DFT results

hcp Ni in P63/mmc, +3% uniaxial strain along [0001] by DFT-PBEsol => calculated energy gap 0.00 eV [lab value: unstrained Ni (Fm-3m): band gap 0 eV (a metal, no gap)]
CsHgN3O6 in R3, -1.5% biaxial strain in the (0001) plane by PBEsol+D3(BJ) => CBM effective mass 0.36 m₀
BrGeP in P63mc, no. 186, at 3 gigapascals by r2SCAN+D3(BJ) => lowest ω_opt(Γ) (< 0 if imaginary) -73.47 1/cm
CuSb3Sr2Zn2 in P63/mmc, no. 194, at 0.5 gigapascals by PET-OMat-S (machine-learned potential) => atomic volume 27.0 A^3/atom
C14H18Ag2Cl4N2 in C2/m, no. 12, (001) biaxial strain, ε = -1.5% by HISS (remark: doubtful) => CBM effective mass 1.62 m₀
Ag8BiCa2Sb in P-4m2, no. 115 by DFT-PBEsol => electronic DOS in a window of about ±0.4 eV centered on the Fermi energy 0.332 states/eV per atom, modulus of rigidity (Hill average) 27.37 GPa, modulus of elasticity (Hill average) 73.85 GPa, elastic constant C11 122.5 GPa, elastic constant C12 54.60 GPa, elastic constant C13 68.30 GPa
Ge4HfNb4Ti2Zr in Amm2, no. 38, at 16 gigapascals by DFT (r2SCAN) => a-axis length 5.226 angstrom, b 5.238 angstrom, length of lattice vector c 14.23 angstrom, theoretical density 8.758 g/cm³, mean nearest-neighbour distance 2.608 angstrom, minimum first-shell coordination distance d_min of Zr 2.597 angstrom
LiCdInSe3 in Cm, +3% biaxial strain in the (010) plane, other dimensions held by PBEsol+D3(BJ) => CBM effective mass 0.14 m₀
Ag2BrF3Pd in Amm2, no. 38 by DFT (r2SCAN) => CBM effective mass 0.90 m₀
CuNi7Sn8 in P-3m1, no. 164 by DFT (r2SCAN) => elastic constant C33 201.9 GPa, elastic constant C44 83.57 GPa, Voigt-Reuss-Hill Poisson ratio ν_VRH 0.302, polycrystalline P-wave velocity 4.757 km/s, transverse acoustic velocity vT in polycrystalline form 2.535 km/s, Debye temperature derived from elastic moduli 326.8 K
InAlSbAs in P3m1 by DFT-PBEsol => calculated energy gap 0.00 eV
Fe3GaGe2 in P6/mmm by DFT-PBEsol => electronic DOS in a window of about ±0.2 eV centered on the Fermi energy 0.528 states/eV per atom, electron spin polarization in an energy window around EF -57.31 %, maximum local spin moment 1.495 μ_B, magnetocrystalline anisotropy energy (positive for an easy axis) 0.081 meV per atom, uniaxial magnetocrystalline anisotropy constant Ku (positive for easy axis) 0.929 MJ/m³, orbital part of the moment on the most strongly magnetic element 0.053 μ_B
Hf2O6PbSr in Imm2, no. 44 by r2SCAN+rVV10 (remark: doubtful: it includes the strain energy of another functional's geometry) => enthalpy of formation -3.36 eV/atom
CoMg5Pd4 in P4/mmm, no. 123 by hybrid DFT (HSE06) => calculated energy gap 0.00 eV
Co9Fe2Pd in P3m1, no. 156, +2% uniaxial deformation along [0001], cell otherwise fixed by DFT-PBEsol => mean nearest-neighbour distance 2.460 angstrom, minimum first-shell coordination distance d_min of Pd 2.499 angstrom, d_max from Pd to its first coordination shell 2.696 angstrom
AgCu3 in C2/m, no. 12, (001) biaxial strain, ε = +2.4% by hybrid DFT (HSE06) => calculated energy gap 0.00 eV
CdPd5Sb in P4/mmm, no. 123 by DFT-PBEsol => electronic DOS in a window of about ±0.2 eV centered on the Fermi energy 0.374 states/eV per atom
GeSn6C in Amm2 by DFT (r2SCAN) => enthalpy of formation 0.43 eV/atom
Fe4GaAl5 in P4/mmm, spins ferromagnetic by DFT (LDA) => net spin moment 0.14 μB per atom
CaO4SnZn2 in Pmm2, no. 25 by DFT (r2SCAN) => enthalpy of formation -1.83 eV/atom
GeNiSi in Pnma, no. 62 by DFT (r2SCAN) => electronic DOS in a window of about ±0.4 eV centered on the Fermi energy 0.315 states/eV per atom
CoGa8Ni3Sc4 in Cm, no. 8 by SG4 => electronic DOS in a window of about ±0.4 eV centered on the Fermi energy 0.515 states/eV per atom
open-framework Si (Si24) in Cmcm, +1.6% uniaxial strain along [001] by hybrid DFT (HSE06) => d_max from Si to its first coordination shell 2.385 angstrom, strain averaged over the two transverse directions -0.281 %
CrRuTa2 in Fm-3m, no. 225 by TM => electronic DOS in a window of about ±0.2 eV centered on the Fermi energy 0.274 states/eV per atom, average electron speed at the Fermi level 4.684 10⁵ m/s